Q: What does BEEF-vdW give for Zr2C (dizirconium carbide) (P-3m1)?
A: The formation energy is -0.6 eV per atom.

Task: estimate the SCAN+rVV10 result for In2Ga3Al2P7 (R3m).
Answer: calculated smallest direct gap 1.262 eV

Task: estimate the PBEsol result for intermetallic Sc2ZrTiCu8 (I4/mmm).
Answer: transverse speed of sound in a polycrystal 2.655 km/s and elastic Debye temperature 365.8 K

Q: What does PET-OMat-S (machine-learned potential) give for Mn2CoIn (F-43m) (remark: not the ground state)?
A: The lowest optical phonon at the zone centre (negative if imaginary) is 151.5 cm⁻¹.

Task: estimate the r2SCAN result for Ba3Sc2Cu2O5S2 (I4/mmm) (-0.75% uniaxial strain along [001]).
Answer: volume 17 Å³ per atom

Task: estimate the PBEsol result for intermetallic TaNb2Mo2Rh (I4mm).
Answer: density of states within about 0.4 eV of the Fermi level 0.701 states/eV per atom

Task: estimate the r2SCAN+D3(BJ) result for V2TiReS8 (vanadium titanium rhenium sulfide) (Pmm2).
Answer: calculated band gap 0.0 eV

Task: estimate the PBEsol result for Ta2NbWO6 (R3).
Answer: lattice constant a 4.811 Å, lattice constant c 16.64 Å, density 10.97 g/cm³ and mean distance to the nearest neighbour 2.092 Å

Q: What does AM05 give for Mg2ScTaO6 (magnesium scandium tantalum oxide) (R3)?
A: The mean electron effective mass is 1.71 electron masses.

Task: estimate the HSE12s result for Hf6Al3CN2 (C2/m).
Answer: calculated band gap 0.0 eV

Task: estimate the HSE06 result for intermetallic FeCu2Sn4 (I4/mmm).
Answer: formation energy 0.4 eV per atom

Experiment gives unstrained BS (rhombohedral, gamma-GaS type, R-3m) a highest zone-centre phonon of 1047 cm⁻¹ (powder, 300 K, Raman spectroscopy).
Task: estimate the rVV10 result for BS (boron monosulfide) (Fmm2) (on the lattice of BSe) (remark: without LO-TO splitting).
Answer: highest zone-center phonon frequency 948 cm⁻¹

Task: estimate the r2SCAN result for KRb3I4Br2Cl2 (P1).
Answer: mean electron effective mass 0.93 electron masses

Q: What does HSE06 give for wolframite-type nickel molybdate (P2/c) (-2% biaxial strain in the (010) plane) (remark: not the ground state)?
A: The lowest optical phonon at the zone centre (negative if imaginary) is 107.9 cm⁻¹.

In experiments on InS (Pnnm), the volume is 23.29 Å³/atom (diffraction).
Q: What does PBEsol give for InS (indium monosulfide) (Pnnm) (remark: doubtful: it relaxed to a cell whose proportions differ from the given one's by over 8%)?
A: The volume is 23 Å³ per atom.

Q: What does r2SCAN give for intermetallic TiIrCu (Cmcm)?
A: The density of states within about 0.2 eV of the Fermi level is 0.328 states/eV per atom.

Q: What does HSE06 give for HgV2O6 (mercury(II) metavanadate) (C2/m)?
A: The lowest optical phonon at the zone centre (negative if imaginary) is 64.04 cm⁻¹.

When VNi3 (I4/mmm) is measured, the volume is 11.31 Å³/atom (diffraction).
Q: What does HSE06 give for D022 VNi3 (I4/mmm)?
A: The volume is 11 Å³ per atom.

Task: estimate the DD-r2SCANH+SOC result for Ba3P2O8 (R-3m).
Answer: calculated band gap 8.8 eV

Q: What does HSE06 give for RbMgZnBO3Br2 (R3) (on the lattice of KMgZnBO3Br2)?
A: The calculated smallest direct gap is 5.646 eV.

Task: estimate the BLYP result for Cr6S (chromium sulfide) (P-31m).
Answer: calculated band gap 0.0 eV

Task: estimate the PET-OMAD-S (machine-learned potential) result for V4Au2CN (P-3m1).
Answer: formation energy -0.6 eV per atom

In the lab, unstrained In2O3 (cubic bixbyite, Ia-3) shows a highest zone-centre phonon of 636.2 cm⁻¹ (single crystal, 10 K, Raman spectroscopy).
Task: estimate the r2SCAN result for In2O3 (indium oxide) (Pbcn) (+3% biaxial strain in the (010) plane) (remark: without LO-TO splitting).
Answer: highest zone-center phonon frequency 582 cm⁻¹

Task: estimate the PBEsol result for intermetallic La3In2 (Immm) (-3.6% biaxial strain in the (010) plane).
Answer: density of states within about 0.2 eV of the Fermi level 0.866 states/eV per atom, energy relative to the unstrained cell 17.66 meV/atom and mean in-plane stress, positive in tension -2.683 GPa

Q: What does HSEsol give for La6MoO12 (lanthanum molybdenum oxide) (R-3) (+1.5% biaxial strain in the (10-10) plane)?
A: The calculated band gap is 3.7 eV.

Task: estimate the PET-OMAD-S+D3(BJ) (machine-learned potential) result for ScInCl4Br2 (C2).
Answer: shear modulus (Hill average) 9.39 GPa, Young's modulus (Hill average) 23.99 GPa, highest zone-centre vibration of the computed cell 315.9 cm⁻¹, energy of mixing from ScCl2Br and InCl2Br in the C2/m structure 12.03 meV/atom and Poisson's ratio (Hill average) 0.277

Q: What does HSE06 give for intermetallic Ti6Mo2Cu3Ni (I4mm)?
A: The volume is 15 Å³ per atom.

Q: What does r2SCAN+D3(BJ) give for W2Ti2S7Se (P3m1)?
A: The volume is 19 Å³ per atom.

Task: estimate the r2SCAN result for Ca4BiTe2Br (I4/mmm) (remark: without LO-TO splitting).
Answer: highest zone-center phonon frequency 179 cm⁻¹

Task: estimate the RPA@r2SCAN result for intermetallic LiNbIrTl (F-43m).
Answer: formation energy -0.2 eV per atom

Q: What does PBEsol give for CuHf2P3 (copper hafnium phosphide) (P-4m2)?
A: The bulk modulus is 145 GPa.

Task: estimate the HSEsol result for AuAgIn4 (P4/mmm).
Answer: calculated band gap 0.0 eV